galena (lead sulfide) (-0.75% uniaxial strain along [001]) was studied in PBEsol, where its mean atomic volume equals 25.6 Å³/atom. In experiments on unstrained PbS (Fm-3m), the volume is 26.15 Å³/atom (diffraction).
Al1 In2 P2 Sb1 (space group Imm2) (-1% uniaxial strain along [001]) was studied in PET-MAD-S 1.6+D3(BJ) (machine-learned potential), where its mean atomic volume equals 26.3 Å³/atom.
Within Stillinger-Weber (force field), sphalerite (zinc sulfide) (-0.5% biaxial strain in the (111) plane) is found to have a mean atomic volume of 19.7 Å³/atom. In the lab, unstrained ZnS (F-43m) shows a volume of 19.84 Å³/atom (diffraction).
Al1 As1 In2 Sb2 (space group P3m1) was studied in r2SCAN, where its mean atomic volume equals 31.0 Å³/atom.
Within r2SCAN, ordered Hf$_{0.25}$Ti$_{0.75}$O$_2$ (space group C2/m) (-0.75% uniaxial strain along [001]) is found to have a mean atomic volume of 10.9 Å³/atom.
O1 Te1 V1 (space group Pmn2$_1$) was studied in PBEsol, where its mean atomic volume equals 16.8 Å³/atom.
Mg1 Pb1 (space group P4/mmm) was studied in r²SCAN+D3(BJ) (remark: doubtful: it relaxed to a cell whose proportions differ from the given one's by over 8%), where its mean atomic volume equals 24.9 Å³/atom.
Ba3 P1 (space group P6$_3$/mcm) (at 6 GPa) was studied in PBEsol, where its mean atomic volume equals 31.0 Å³/atom.
Al2 Ni1 (space group Fm-3m) was studied in MACE-MPA-0 (machine-learned potential), where its mean atomic volume equals 15.2 Å³/atom.
Within LDA, CaZnO2 (space group R-3m) (at 12 GPa) is found to have a mean atomic volume of 10.4 Å³/atom.
Within PET-OMat-S (machine-learned potential), tantalum pentoxide (space group Pmm2) (-1.2% uniaxial strain along [010]) is found to have a mean atomic volume of 12.7 Å³/atom. In the lab, unstrained Ta2O5 (Pmmm) shows a volume of 12.73 Å³/atom (diffraction).
1T-PtSe2 (space group P-3m1) was studied in LDA, where its mean atomic volume equals 19.2 Å³/atom. In experiments on it, the volume is 20.18 Å³/atom (diffraction).
Ga1 O3 Sc1 (space group R3c) was studied in PET-MAD-S 1.6 (machine-learned potential), where its mean atomic volume equals 10.6 Å³/atom.
Al1 As3 Ga4 P2 (space group R3m) (-1% biaxial strain in the (0001) plane) was studied in GFN1-xTB (tight binding), where its mean atomic volume equals 22.7 Å³/atom.
N8 Si3 Zr3 (space group R3) was studied in SevenNet-l3i5 (machine-learned potential), where its mean atomic volume equals 11.9 Å³/atom.
Pd3 Ta1 (space group Pm-3m) was studied in WC, where its mean atomic volume equals 15.2 Å³/atom. Measurements on Pd3 Ta1 (I4/mmm) find a volume of 15.01 Å³/atom (diffraction).